r2SCAN meta-GGA predicts that BaS₃ [P4̄2₁m] has a net moment of 0.00 μB/atom.
r2SCAN meta-GGA predicts that K₅NiOTe₂ [P2₁] has an energy of formation of -1.14 eV/atom.
r2SCAN meta-GGA predicts that Ca2MgP2 [P21/c] has a volume of 23.4 Å³/atom.
r²SCAN+rVV10 predicts that BiCuSeCl2 [Pnma] has a volume of 22.9 Å³/atom.
DFT (PBE) predicts that HoLuS₂ [R3̄m] has a volume of 20.1 Å³/atom.
DFT (PBE) predicts that LaSbTe [Pnma] has a volume of 31.9 Å³/atom.
r²SCAN+rVV10 predicts that Eu₂BiO₄Cl [P4mm] (remark: the magnetic order is undecided) has a net moment of 1.50 μB/atom.
r2SCAN meta-GGA gives GdNi2As2 [P4/nmm] an energy of formation of -0.85 eV/atom.
HSE06 hybrid DFT gives CsTa₃O₆(SeO₃)₂ [P3̄m1] a volume of 16.1 Å³/atom. In experiments on it, the volume is 15.47 Å³/atom (293 K, diffraction).
DFT (PBE) predicts that Ta₄ReNi₄Os [P4/mmm] has a volume of 14.5 Å³/atom.
r²SCAN+rVV10 gives Tl₃BiSe₃ [R3m] a bulk modulus of 23 GPa.
r²SCAN+rVV10 predicts that CsPd₂P₂ [Cmcm] has a net moment of 0.00 μB/atom.
r²SCAN+rVV10 gives Pb₂CuO₂Cl₂ [I4/mmm] a net moment of 0.00 μB/atom.
DFT (PBE) predicts that TiNbCSe [P6₃mc] (no spin) has a density of 6.81 g/cm³, a cohesive energy of 6.59 eV/atom and a states at Fermi level of 0.37 per eV per atom.
DFT (PBE) gives Sr₂NiFe₂N₃ [C2/c] a net moment of 0.00 μB/atom.
r²SCAN+D3 gives MgF2·4H2O [I4/m] a calculated band gap of 5.77 eV.
HSE06 hybrid DFT gives BiSnBr2 [P-3m1] a calculated band gap of 0.37 eV.
DD-RSH-CAM with spin-orbit coupling predicts that β-NaFeO2-type LiInS₂ has a calculated excess of the least direct gap over the band gap by DD-RSH-CAM of 0.00 eV.
r2SCAN meta-GGA gives Ca₂Pb [Pnma] a density of 4.88 g/cm³, an energy above competing phases of -98 meV/atom and a cohesive energy of 3.05 eV/atom.
r2SCAN meta-GGA predicts that LaNiSb [P6₃/mmc] has a shear modulus of 34 GPa and a Young's modulus of 91 GPa.
r²SCAN+U+rVV10 predicts that VBr₃ [P6₃/mcm] has a volume of 28.3 Å³/atom.
HSE06 hybrid DFT gives Na2CuPS4 [I-42m] a calculated least direct gap of 2.44 eV.
r2SCAN meta-GGA predicts that La3Zn [Pm-3m] has a bulk modulus of 37 GPa.
HSE06 hybrid DFT predicts that TiTa₄As₃P₂ [P6₃/mmc] has a calculated band gap of 0.00 eV.